DFT results

At the r2SCAN+U level, orthorhombic SrCrO₂ [Amm2, orthorhombic] shows a largest atomic moment of 2.85 μB, a magnetisation of 0.00 T and a lead of parallel spins over the best other order of -225 meV per magnetic atom.
At the DFT (PBE) level, KMnI3 [Pnma] shows a density of 4.23 g/cm³, an energy above competing phases of 27 meV/atom and a cohesive energy of 2.58 eV/atom.
According to r2SCAN meta-GGA, tetragonal Sc₂Cu₂In [P4/mbm, tetragonal] has a shear modulus of 50 GPa and a Young's modulus of 126 GPa.
Measurements on LaCoO3 (R-3c) find a formation enthalpy of -1232 kJ/mol (powder, 298.15 K, acid solution calorimetry). At the r2SCAN meta-GGA level, rhombohedral perovskite LaCoO₃ shows a formation energy of -2.54 eV/atom.
At the r2SCAN meta-GGA level, rhombohedral Ca₃Pa₂Si₁₀ [R3̄m, rhombohedral] shows a density of 4.42 g/cm³, an energy above competing phases of 110 meV/atom, a cohesive energy of 4.74 eV/atom and a states at Fermi level of 0.34 per eV per atom.
In the lab, Hf3N4 (cubic (c-Hf3N4), I-43d) shows a density of 13.06 g/cm³. According to r2SCAN meta-GGA, spinel Hf₃N₄ has a density of 10.63 g/cm³, an energy above competing phases of 18 meV/atom and a cohesive energy of 7.32 eV/atom.
As measured, Sr2MnO3Cl (P4/nmm) has a volume of 15.54 Å³/atom (diffraction). At the r2SCAN meta-GGA level, tetragonal Sr₂MnO₃Cl [P4/nmm, tetragonal] shows a volume of 15.7 Å³/atom.
According to r2SCAN meta-GGA, Tl2CO3·H2O [C2] has a density of 6.29 g/cm³, an energy above competing phases of 33 meV/atom and a cohesive energy of 4.22 eV/atom.